First-principles data

r²SCAN+D4 run on bismuth selenoiodide (No. 11) finished: atomic volume = 36.5 Å³/atom [observed: BiSeI (Pnma): volume 32.34 Å³/atom (293 K, diffraction)]
DFT (PBEsol) run on NbCo8 (No. 139) finished: heat of formation = 0.00 eV per atom
PET-MAD-S 1.6+D3(BJ) (machine-learned potential) run on carbon dioxide (No. 136) finished: atomic volume = 14.2 Å³/atom [observed: CO2 (Pa-3): volume 14.82 Å³/atom (150 K, diffraction)]
MEAM (force field) run on TiNiAl6 (No. 5), ε_[100] = -2.4%, uniaxial finished: total energy per atom referenced to zero strain = 2.815 meV per atom, σ_uniaxial (tensile > 0) = -2.443 GPa
MACE-MPA-0 (machine-learned potential) run on Cd6SeTe5 (No. 156) finished: heat of formation = -0.51 eV per atom
PBEsol+SOC run on URhP2 (P4/nmm) finished: density of states within about 0.2 eV of the Fermi energy = 1.401 states/eV per atom
PET-OMat-S (machine-learned potential) run on Ti2Mn3Al (Cmmm) finished: heat of formation = -0.33 eV per atom
PBE+U run on BaGdMn4O7 (Cmc21) finished: largest local magnetic moment (spin contribution) = 6.830 Bohr magnetons